Compound; Space group; Case; Method; Remark; Result; expt.
tetragonal NpOSe; P4/nmm; +0.8% [100] uniaxial strain; MACE-MPA-0 (machine-learned potential); -; mean atomic volume 17.5 Å^3/atom; unstrained NpOSe (P4/nmm): volume 17.31 Å³/atom (100 K, diffraction)
tetragonal Ba2MgF6; I4/mmm; -; r²SCAN; doubtful; reciprocal of the direction-averaged inverse hole effective mass 3.475 mₑ; -
tetragonal Y4Ag3Zn; P4/mmm; ε_biax = +1% in the (001) plane; PBEsol; -; mean atomic volume 22.8 Å^3/atom; -
YRu3AlSb; P-6m2; -; HSE06; -; theoretical band gap Eg 0.00 eV; -
monoclinic Mg6Co4ZnCdSi4; Cm; -; r²SCAN; -; N(E) within ~0.4 eV of EF 0.319 states/eV per atom; -
rhombohedral Pd4HgO8; R-3m; cell parameters taken from Pd4ZnO8; PBEsol+DMFT; -; "largest lasting magnetic moment of any d shell in the paramagnetic regime 0.561 μ_B; largest equal-time local magnetic moment of any d shell 1.228 μ_B; mass enhancement m*/m 1.300"; -
tetragonal Tl4CdHgSi2Se8; P-42m; -; PBEsol; -; heat of formation -0.42 eV/atom; -
Cd3SnSeTe3; R3m; -; r²SCAN; -; mean atomic volume 27.7 Å^3/atom; -
tetragonal MgMnCoPt; P-42m; -; HSE12; -; theoretical band gap Eg 0.00 eV; -
RuFeZn4; Pmmm; -; WC; -; magnetization M 0.32 μB/atom; -
tetragonal ScHfBi; P4/nmm; -; PET-OMAD-S (machine-learned potential); -; heat of formation -0.48 eV/atom; -
Cs4Ge2Cl4IBr3; Amm2; -; PBEsol; -; theoretical Eg (direct) 1.451 eV; -
orthorhombic MgAl2Te4; Ama2; -; PBEsol; -; bulk modulus B 28 GPa; -
rhombohedral Ni2SSe2; R-3m; P = 3 GPa; HSE06; -; N(E) within ~0.2 eV of EF 0.424 states/eV per atom; -
triclinic Ni8PdAuSn2; P-1; -; PBEsol; -; mean atomic volume 12.7 Å^3/atom; -
Be2Cd3SSe4; I-4m2; -; PBEsol; -; "reciprocal of the direction-averaged inverse hole effective mass 0.269 mₑ; Hill shear modulus 22.68 GPa; E_VRH 60.79 GPa; C11 95.46 GPa; C12 34.54 GPa"; -